compound  space group  system  expt.  method  remark  result
In2Se3  -  sheet  -  DFT (PBEsol)  -  theoretical bandgap 0.41 eV
Ge1 S1  R3m  -3% equibiaxial strain in (0001), other strain components zero  -  rev-vdW-DF2  without LO-TO splitting  maximum zone-center phonon frequency (no LO-TO splitting) 197 cm⁻¹
Na  Im-3m  -  volume = 37.71 Å³/atom (5 K, diffraction)  DFT (PBE)  -  average volume per atom 36.9 A^3/atom
Al1 O4 Ta1  P-4m2  -  -  DFT-LDA  -  theoretical bandgap 3.00 eV
Hg4 S1 Se2 Te1  P3m1  with the lattice vectors of Cd$_{4}$SSe$_{2}$Te  -  SevenNet-0 (machine-learned potential)  without LO-TO splitting  maximum zone-center phonon frequency (no LO-TO splitting) 245 cm⁻¹
Al2 As3 In1  P3m1  -  -  DFT (r2SCAN)  -  electron effective mass 0.10 m_e
Cu2TlInSe4  I-4  +1.2% uniaxial strain along [001]  -  DFT (PBE)  -  average volume per atom 26.1 A^3/atom
Fe3Co2Ni  P4/mmm  -1.2% biaxial strain in the (001) plane  -  DFT (PBEsol)  -  lattice parameter a 2.815 angstrom; c-axis length 8.366 angstrom; mass density 8.621 g cm⁻³; nearest-neighbor distance averaged over all atoms 2.425 angstrom; shortest Co–neighbor distance in the first coordination shell 2.421 angstrom; longest Co–neighbour distance in the first coordination sphere 2.815 angstrom